Calculated properties

crystal  symmetry  case  method  remark  result  lab value
trigonal BaMnP$_2$Se$_8$  P$\bar{3}$, #147  (10$\bar{1}$0) face, 5.3 Å film  r2SCAN+rVV10  doubtful: it includes the strain energy of another functional's geometry  E$_{surf}$ 0.42 J m⁻²  -
pyrite-type ruthenium disulfide  -  -  HSE06  -  calculated bandgap energy 1.75 eV  band gap = 1.22 eV (single crystal, optical absorption)
PtAg  -  thin film exposing the (10$\bar{1}$1) face, about 9 Å thick ({20-21} on the underlying hexagonal axes), with Au for the outermost Ag  r2SCAN  -  electronic density of states near the Fermi level (within about 0.2 eV) 0.775 states/eV per atom  -
RbSbTe2  R3m  -  PET-MAD-S 1.6 (machine-learned potential)  -  enthalpy of formation -0.62 eV/atom  -
cubic K$_2$NbSnO$_6$  Fm$\bar{3}$m, #225  vanadium on the Nb site, 1 in 4  HSEsol  doubtful: the k-mesh, or the interpolation on it, may be too coarse  M$_{tot}$ per cell 2.506 μB; largest local magnetic moment (spin contribution) 0.402 μB  -
orthorhombic MnFeGe  Pmmn, #59  (010) face, 9.4 Å film  SevenNet-l3i5 (machine-learned potential)  -  E$_{surf}$ 1.36 J m⁻²  -
orthorhombic ZrPtGe  Pnma, #62  (001) face, 15.3 Å film  mBEEF  -  electronic density of states near the Fermi level (within about 0.2 eV) 0.405 states/eV per atom  -
monoclinic HgPtCl$_6$  C2/m, #12  -  r2SCAN+D3(BJ)  doubtful  electron effective mass m* 1.38 m0  -